How well do first-principles methods describe tau-MnAl (P4/mmm)?

Lattice constant c. Calculations give 3.498 Å with GGA-PBE and 3.624 Å with r²SCAN. Measurements give 3.54 Å (τ, tetragonally distorted CsCl type).

Lattice constant a. Calculations give 2.749 Å with GGA-PBE and 2.719 Å with r²SCAN. Measurements give 2.77 Å (τ, tetragonally distorted CsCl type) and 2.773 Å (powder, synchrotron X-ray diffraction).